Calculated properties

Within HSE06, monoclinic Mg₅S₃Se₂ in Cm is found to have a calculated minimum direct band gap of 3.884 eV.
monoclinic AgGaS₂ (AGS) in Cc (keeping the AuGaS₂ lattice) was studied in TPSSh, where its calculated minimum direct band gap equals 1.969 eV. Measurements on unstrained AgGaS2 (I-42d) find a band gap of 2.73 eV (direct).
Within HSE06, GaAlNP in P2221 (remark: doubtful) is found to have a calculated minimum direct band gap of 0.372 eV.
Within HSE06, trigonal CsTaTeO₆ in P312 is found to have a calculated minimum direct band gap of 3.798 eV and a directionally averaged hole effective mass (harmonic mean) of 1.926 m0.
rhombohedral LiPbNO in R3m (keeping the LiGeNO lattice) was studied in HSE06, where its calculated minimum direct band gap equals 1.125 eV.
Within SG4, trigonal ZrPtS₃Te in P3m1 ((0001) biaxial strain, ε = -1%) (remark: doubtful: the gap is so narrow that the bands may be crossed or inverted) is found to have a calculated minimum direct band gap of 0.708 eV.
Within LDA, TiRuAl2 in F-43m is found to have a calculated minimum direct band gap of 0.434 eV.
Within HSE06, tetragonal Ba₂GeO₄ (dibarium germanate) in I4/mmm (uniaxial strain ε = +2% along [001]) is found to have a calculated minimum direct band gap of 4.496 eV, a strain energy of 2.005 meV per atom and a tension-positive uniaxial stress of 2.065 GPa.
Within r2SCAN, Mg2HfO4 in C2/m (-1.5% biaxial strain in the (100) plane) is found to have a calculated minimum direct band gap of 4.526 eV.
Within SOGGA, B-Ta2O5 in C2/c is found to have a calculated minimum direct band gap of 3.323 eV. Experimentally, Ta2O5 (Amm2) has a band gap of 4.0 eV (powder, diffuse reflectance).
Within HSE06+D3(BJ), GeBiTe3 in R-3 (+1.5% uniaxial strain along [1-100]) is found to have a calculated minimum direct band gap of 0.597 eV, a strain energy of 1.042 meV per atom and a tension-positive uniaxial stress of 0.710 GPa.
Within HSE03, tetragonal CsRb₃S₂ in P-4m2 is found to have a calculated minimum direct band gap of 2.671 eV.